Computed values

| Formula | Symmetry | System | observed | Theory | Remark | Result |
|---|---|---|---|---|---|---|
| BiBr₃ | C2/m | 2D sheet, 1-layer | - | PBE+D3(BJ) | - | calculated bandgap energy 2.99 eV |
| TiIrSi₂ | - | thin film exposing the (010) face, slab thickness of about 9 Å, indexed in the ordered cell, Si atoms nearest the surface replaced with Al | - | PBEsol | - | DOS within ~0.2 eV of E_F 0.823 states/eV per atom |
| WGe2 | I4/mmm | - | - | PBE | - | volume 15.4 Å^3/atom |
| ordered Cd₀.₂Zn₀.₈Se | I4̄m2 | - | Cd0.2Zn0.8Se (alloy, zincblende, F-43m): band gap 2.37 eV (film, 300 K, spectroscopic ellipsometry) | optB88-vdW | - | calculated bandgap energy 0.83 eV |
| ordered NiSi₀.₅Ge₀.₅ | Pmc2₁ | (010)-oriented surface, 5.7 Å thick film | - | PBEsol | - | γ_surf 2.22 J/m2 |
| Co₂Pt₃Ni | C2/m | (100)-oriented surface, 19.6 Å thick film | - | PBEsol | - | magnetization M 0.89 Bohr magnetons per atom |
| CsCl-type AgCd | - | (110)-oriented surface, 9.4 Å thick film | - | r2SCAN | - | γ_surf 0.78 J/m2 |
| L12 Ag3Au | Pm-3m | (111) surface, 4.8 Å film | - | PBE | doubtful | DOS within ~0.2 eV of E_F 0.263 states/eV per atom |